EAM (force field) gives the (101) surface of Ti4Mo (space group I4/m) (8.7 Å film) a surface energy of 1.7 J/m2.
MACE-MPA-0+D3(BJ) (machine-learned potential) predicts that the point defect As_Se (next to 4 Zn) in Cd1 Se2 Te2 Zn3 (space group Pmm2) (1 out of 8) has a substitution energy of 1.3 eV.
GGA-PBEsol predicts that the (100) face of Ba1 Cr1 S2 (space group P4/nmm) (6.8 Å thick layer) has a magnetic moment of 1.0 μB/atom.
r2SCAN+rVV10 predicts that orthorhombic SiS2 (space group Ibam) has a lattice constant a of 5.528 Å, a lattice constant b of 9.554 Å and a lattice constant c of 5.524 Å. Experimentally, it has a = 5.564 Å (structure determination, on the paper's own axes).
r2SCAN+D3(BJ)-ATM gives the point defect Hf_Ta in K2 Nb1 O6 Ta1 (space group Cm) (1 out of 4) a substitution energy of 0.9 eV.
LDA gives a neutral N interstitial in Ca2PtAu (space group Fm-3m) (32-atom cell, from the pure elements) (remark: doubtful: it includes the strain energy of another functional's geometry) a formation energy of -1.0 eV.
HSE12 predicts that the (010) face of Ge1 Nb2 Ni2 Si1 (space group Pmc2_1) (7.1 Å thick layer) has a density of states within about 0.2 eV of the Fermi level of 0.454 states/eV per atom.
r2SCAN+rVV10+SOC gives the (100) face of Al1 Hf2 (space group I4/mcm) (10.1 Å thick layer) a calculated band gap of 0.0 eV.